DFT results

According to DFT-LDA, Sc3TiO (Pm-3m) (remark: not the ground state) has a density of states within about 0.2 eV of the Fermi energy of 1.542 states/eV per atom.
At the DFT (r2SCAN) level, GePdTi (P-62m) (-1% uniaxial deformation along [1-100]) shows a volume per atom of 15.5 Å³/atom. Experimentally, unstrained GePdTi (P-62m) has a volume of 15.52 Å³/atom (293 K, diffraction).
At the DFT (PBEsol) level, Ge2Ti (P6222) shows a density of states within about 0.2 eV of the Fermi energy of 0.459 states/eV per atom.
At the DFT (r2SCAN) level, B3Ga4N7 (R3m) shows a CBM effective mass of 0.42 m0.
According to N12, C4SiTa2Ti (P3m1) (ε_biax = +1% in the (10-10) plane) has a volume per atom of 12.5 Å³/atom.
According to DFT (r2SCAN), Pb2ZnSn3S6 (C2/m) (remark: doubtful) has a harmonic mean of the directional hole effective masses of 0.347 m0.
According to DFT-LDA, CoF3Rb (P4/mmm) has a total magnetic moment per atom of 0.00 μ_B/atom.
According to DFT (r2SCAN), AuKO8S2 (P-1) has a harmonic mean of the directional hole effective masses of 2.583 m0.